{"formula": "Zn₃Al₂Se₆ (zinc aluminum selenide)", "sg": "R3, rhombohedral", "case": "S atom occupying a Se lattice site (site 1 of 4), 1 in 24", "xc": "GGA-PBEsol", "calculated widest gap near the Fermi level [eV]": 1.782, "calculated gap between filled and empty levels [eV]": 1.782}
{"formula": "Na₂ScAgCl₆ (sodium scandium silver chloride)", "sg": "R3, rhombohedral", "case": "neutral Cl vacancy (site 1 of 2), 30-atom cell", "xc": "HSE06", "remark": "doubtful: the run may have ended in a false, metastable or unconverged electronic or spin state", "calculated widest gap near the Fermi level [eV]": 4.219, "calculated gap between filled and empty levels [eV]": 0.000, "largest spin moment on one atom [μB]": 0.324}
{"formula": "ordered In₀.₃₇₅Al₀.₆₂₅P₀.₇₅As₀.₂₅", "sg": "Pm, monoclinic", "case": "Hg atom occupying an In lattice site (site 2 of 3), 1 in 6", "xc": "HSE06", "calculated widest gap near the Fermi level [eV]": 1.620, "calculated gap between filled and empty levels [eV]": 0.000}
{"formula": "PbCd3S4", "sg": "Pm", "xc": "LDA", "calculated widest gap near the Fermi level [eV]": 0.638, "calculated gap between filled and empty levels [eV]": 0.638}
{"formula": "Sb3GaSe6", "sg": "Cmc21", "case": "As substituting for Se (site 1 of 4), 1 in 24", "xc": "r²SCAN+D3(BJ)", "calculated widest gap near the Fermi level [eV]": 0.734, "calculated gap between filled and empty levels [eV]": 0.000}
{"formula": "TlGe₃SbTe₅", "sg": "Cm, monoclinic", "xc": "HSE06", "calculated widest gap near the Fermi level [eV]": 0.693, "calculated gap between filled and empty levels [eV]": 0.693}
{"formula": "NaBH₃", "sg": "P1̄, triclinic", "xc": "HSE12s", "calculated widest gap near the Fermi level [eV]": 5.881, "calculated gap between filled and empty levels [eV]": 5.881}
{"formula": "LaTaN₂O", "sg": "Fmm2, orthorhombic", "case": "S atom occupying a N lattice site (4-fold site), 1 in 12", "xc": "HSE06", "calculated widest gap near the Fermi level [eV]": 1.375, "calculated gap between filled and empty levels [eV]": 0.000, "observed": "undoped LaTaN2O (alloy, C2/m): band gap 1.9 eV (optical measurement)"}
{"formula": "YBiV₂O₈ (yttrium bismuth vanadium oxide)", "sg": "I4̄m2, tetragonal", "case": "H atom occupying an O lattice site (site 2 of 2), 12.5% H", "xc": "GW (G₀W₀@r²SCAN)", "calculated widest gap near the Fermi level [eV]": 2.590, "calculated gap between filled and empty levels [eV]": 2.590, "observed": "undoped Bi0.5Y0.5VO4 (alloy, I41/amd): band gap 2.7 eV (diffuse reflectance onset)"}
{"formula": "MgO2", "sg": "Pa-3", "xc": "PBE0", "calculated widest gap near the Fermi level [eV]": 7.061, "calculated gap between filled and empty levels [eV]": 7.061, "observed": "MgO2 (Pa-3): optical gap 4.41 eV (nanostructure, UV-Vis absorption)"}
{"formula": "FeSi-type RuSi", "sg": "P213", "case": "Os substituting for Ru, 1 in 16", "xc": "HSE06", "calculated widest gap near the Fermi level [eV]": 0.741, "calculated gap between filled and empty levels [eV]": 0.741, "observed": "undoped RuSi (P213): band gap 0.31 eV (activated resistivity)"}
{"formula": "ilmenite-type MgGeO₃", "case": "W atom occupying a Ge lattice site, 1 in 8", "xc": "r²SCAN", "calculated widest gap near the Fermi level [eV]": 3.379, "observed": "undoped MgGeO3 (Pbca): optical gap 5.68 eV (polycrystal, 295 K, diffuse reflectance)"}
{"formula": "CaTiF₅ (calcium titanium fluoride)", "sg": "C2/c, monoclinic", "case": "Cl atom occupying a F lattice site (site 1 of 3), 1 in 20", "xc": "HISS", "remark": "doubtful", "calculated widest gap near the Fermi level [eV]": 4.750}
{"formula": "Mg₂IrInO₆ (magnesium iridium indium oxide)", "sg": "R3, rhombohedral", "case": "neutral interstitial Ir, 40-atom cell", "xc": "GGA-PBEsol", "remark": "not the ground state", "calculated widest gap near the Fermi level [eV]": 1.157, "calculated gap between filled and empty levels [eV]": 0.000}
{"formula": "two-layer pseudowollastonite (CaSiO₃)", "case": "Cr atom occupying a Si lattice site (site 2 of 2), 1 in 6", "xc": "r²SCAN+rVV10", "calculated widest gap near the Fermi level [eV]": 1.792, "calculated gap between filled and empty levels [eV]": 1.792}
{"formula": "Ca₇CuPt₂O₁₂ (calcium copper platinum oxide)", "sg": "C2, monoclinic", "case": "Bi atom occupying a Pt lattice site, 1 in 4", "xc": "r²SCAN", "calculated widest gap near the Fermi level [eV]": 0.858, "calculated gap between filled and empty levels [eV]": 0.743}
{"formula": "Cs₂Al₂As₂O₉", "sg": "P1̄, triclinic", "case": "Sb atom occupying an As lattice site, 1 in 4", "xc": "HSE03", "calculated widest gap near the Fermi level [eV]": 4.991, "calculated gap between filled and empty levels [eV]": 4.991}
{"formula": "double perovskite Sr₂GaTaO₆", "sg": "Fm3̄m, cubic", "case": "S atom occupying an O lattice site, 1 in 18", "xc": "DD-RSH-CAM", "remark": "doubtful: the cell's symmetry or starting geometry may have kept it from a lower structure", "calculated widest gap near the Fermi level [eV]": 5.463, "calculated gap between filled and empty levels [eV]": 5.463}
{"formula": "ordered MgIn₁.₅Ga₀.₅O₄", "sg": "R3̄m, rhombohedral", "xc": "r²SCAN", "calculated widest gap near the Fermi level [eV]": 2.672, "calculated gap between filled and empty levels [eV]": 2.672}
{"formula": "GaBAs₂", "sg": "P3m1, trigonal", "case": "neutral As vacancy (next to 3 B and 1 Ga), 36-atom cell", "xc": "HSE06", "calculated widest gap near the Fermi level [eV]": 0.241, "calculated gap between filled and empty levels [eV]": 0.000}
{"formula": "SrBiO3", "sg": "C2/c", "xc": "DD-RSH-CAM", "calculated widest gap near the Fermi level [eV]": 1.739, "calculated gap between filled and empty levels [eV]": 1.739}
{"formula": "orthorhombic ZnSiN₂", "sg": "Pna2₁, orthorhombic", "case": "Br atom occupying a N lattice site (site 1 of 2), 6.25% Br", "xc": "HSE06", "remark": "doubtful: the cells may differ in a second way, such as a distortion that only some of them made, so their differences needn't come from the stated change", "calculated widest gap near the Fermi level [eV]": 2.565, "calculated gap between filled and empty levels [eV]": 1.821}
{"formula": "CrSeI", "sg": "P2₁/m, monoclinic", "xc": "DD-r²SCANH", "calculated widest gap near the Fermi level [eV]": 1.393, "calculated gap between filled and empty levels [eV]": 1.393, "largest spin moment on one atom [μB]": 3.288}
{"formula": "LaAlO3", "sg": "Imma", "xc": "optB88-vdW", "calculated widest gap near the Fermi level [eV]": 3.759, "calculated gap between filled and empty levels [eV]": 3.759, "observed": "LaAlO3 (perovskite): band gap 5.6 eV (d-state bandgap)"}